## MnInAlS4 (space group Pnma)
HSE06 hybrid DFT results
calculated band gap: 1.8 eV

## Sr-åkermanite (MgSr2Si2O7) (space group P-42_1m, no. 113)
DD-RSH-CAM with spin-orbit coupling results
calculated band gap: 8.7 eV
experimental value: optical gap = 7.0 eV (roughly, between 10 K and room temperature, from the excitation spectra of Eu²⁺)

## PbCrO4B (space group Pnma, no. 62)
r2SCAN+U results
calculated band gap: 2.5 eV

## K2Si4O9 (space group P6_3/m, no. 176)
DD-r2SCANH results
calculated band gap: 9.0 eV

## ZnMn2O4 (space group I41/amd)
HSE06 hybrid DFT results
calculated band gap: 3.0 eV
experimental value: band gap = 1.7 eV (spinel, p-type)

## TiGe7O16 (space group Immm, no. 71)
HSE06 hybrid DFT results
calculated band gap: 3.9 eV

## TiGeSb (space group P4/nmm, no. 129)
r2SCAN meta-GGA results
calculated band gap: 0.0 eV

## Ga2GeSe (space group I-42d, no. 122)
r2SCANh results
calculated band gap: 1.3 eV

## Sn6CoY2 (space group Cmmm, no. 65)
r2SCAN meta-GGA results
calculated band gap: 0.0 eV

## Ba5Sb4 (space group Cmce, no. 64)
HSE06 hybrid DFT results
calculated band gap: 0.7 eV

## Cd3MgS4 (space group Pmn2_1, no. 31)
HSE06 with spin-orbit coupling results
calculated band gap: 2.8 eV

## GaSiO3 (space group P-31m)
r2SCANh results
calculated band gap: 5.5 eV